First-principles data

r2SCANh gives alpha-TiAu a mean atomic volume of 16.7 Å^3/atom. Experiment gives TiAu (Pm-3m) a volume of 17.23 Å³/atom (diffraction).
rev-vdW-DF2 gives L12 Mn3Ir (Pm-3m) a mean atomic volume of 12.2 Å^3/atom.
r2SCAN+D3 gives ZrSiO4 (I41/amd) a mean atomic volume of 10.9 Å^3/atom. In experiments on it, the volume is 10.99 Å³/atom (diffraction).
PBE+D3 gives Cl2 Nb1 S2 (C2/m, No. 12) a mean atomic volume of 21.3 Å^3/atom. In the lab, it shows a volume of 21.75 Å³/atom (diffraction).
PBEsol, at 300 K with vibrations, on the crystal relaxed again in that gives chromium(II) orthosilicate (Fddd, No. 70) a mean atomic volume of 10.7 Å^3/atom. As measured, it has a volume of 10.89 Å³/atom (diffraction).
r2SCAN+U, at 300 K with vibrations predicts that Be3 Mn4 O12 S1 Si3 (P-43n, No. 218) has a mean atomic volume of 12.5 Å^3/atom. As measured, it has a volume of 12.14 Å³/atom (diffraction).
r2SCAN0 predicts that calcium magnesium metasilicate diopside has a mean atomic volume of 10.8 Å^3/atom. When CaMgSi2O6 (C2/c) is measured, the volume is 10.97 Å³/atom (diffraction).
r2SCAN+D3 gives zinc disulfide (Pa-3, No. 205) a mean atomic volume of 17.2 Å^3/atom.
HSE06+D3 predicts that ThSi2 (P6/mmm) has a mean atomic volume of 19.4 Å^3/atom. Experimentally, it has a volume of 20.38 Å³/atom (diffraction).
PBE+D3 gives wurtz-stannite Li2CdGeS4 a mean atomic volume of 20.7 Å^3/atom. As measured, it has a volume of 21.10 Å³/atom (296 K, diffraction).
DFT-LDA gives α-magnesium antimonide a mean atomic volume of 24.9 Å^3/atom. As measured, it has a volume of 26.18 Å³/atom (diffraction).
DFT-LDA gives Pb3 Zr5 (P63/mcm, No. 193) a mean atomic volume of 22.4 Å^3/atom. In experiments on it, the volume is 23.04 Å³/atom (diffraction).
MS2 gives braunite (Mn7SiO12) a mean atomic volume of 10.3 Å^3/atom. In the lab, it shows a volume of 10.19 Å³/atom (diffraction).
r²SCAN predicts that delta-yttrium sesquisulfide (P21/m, No. 11) has a mean atomic volume of 23.9 Å^3/atom. In the lab, it shows a volume of 23.57 Å³/atom (293 K, diffraction).
BEEF-vdW predicts that Bi2 O5 Sr2 (Pnma, No. 62) has a mean atomic volume of 20.1 Å^3/atom.
PBE0 gives La4FeSb2Se10 (Pbcm) a mean atomic volume of 25.6 Å^3/atom. Experiment gives it a volume of 25.19 Å³/atom (293 K, diffraction).